| Formula | Space group | Case | Method | Result | experiment |
|---|---|---|---|---|---|
| WTeSe | - | two-dimensional structure | DFT-PBE | min. optical phonon freq. at Γ (imag. as negative) 135.9 cm-1 | - |
| Ag2TaNbO6 | R3 | biaxially strained by +1% in the (0001) plane | rev-vdW-DF2 | ΔE vs. the undeformed cell 1.804 meV/atom; mean in-plane stress σ_∥ (positive = tensile) 2.321 GPa | - |
| GeSiO4 | Pnc2 | - | rigid-ion Morse (force field) | atomic volume 9.1 Å³/atom | - |
| Bi3NiO6 | P31c | - | DFT-r2SCAN | magnetic moment 0.30 μ_B/atom | - |
| ordered CdS0.5Se0.5 | - | two-dimensional structure | MS2 | calculated minimum vertical band gap 2.071 eV | - |
| Ga5AlP6 | C222 | biaxially strained by -1.2% in the (001) plane | HSE06@PBE | calculated bandgap energy 2.15 eV | - |
| ReMoO6 | P4/mmm | under 7.5 GPa pressure | DFT-r2SCAN | calculated bandgap energy 0.00 eV | - |
| TiNbCu2 | Pmm2 | under 8 GPa pressure | DFT-PBE | unit-cell parameter a 2.688 Å; length of lattice vector b 4.579 Å; unit cell dimension c 4.594 Å; mass density 7.867 g/cm³; nearest-neighbor distance averaged over all atoms 2.647 Å; minimum distance from Nb to its nearest neighbors 2.652 Å | - |
| B27-TiB | - | biaxially strained by +1.6% in the (001) plane | DFT (LDA) | density of states within about 0.2 eV of the Fermi energy 0.519 states/eV per atom | - |
| NiNbO4 | Immm | on the lattice of FeNbO4 | DFT-r2SCAN | magnetic moment 0.00 μ_B/atom | - |
| LiRhAl2 | Fm-3m | - | DFT-PBEsol | atomic volume 13.4 Å³/atom | volume 13.35 Å³/atom (diffraction) |
| ordered PbSe0.5Te0.5 | R-3m | biaxially strained by +1% in the (0001) plane | GFN1-xTB (tight binding) | ΔE vs. the undeformed cell 1.387 meV/atom; mean in-plane stress σ_∥ (positive = tensile) 0.818 GPa | - |
| Ru2IrNi | P3m1 | - | WC | calculated bandgap energy 0.00 eV | - |
| HgMnF4 | P-43m | on the lattice of InMnF4 | DFT-PBEsol | calculated bandgap energy 0.00 eV | - |
| NaLuO2 | I4_1/amd | - | RPBE | atomic volume 13.1 Å³/atom | - |
| ordered Sn0.5Ge0.5S | R3m | - | PET-OMAD-S (machine-learned potential) | E_f -0.36 eV atom⁻¹ | - |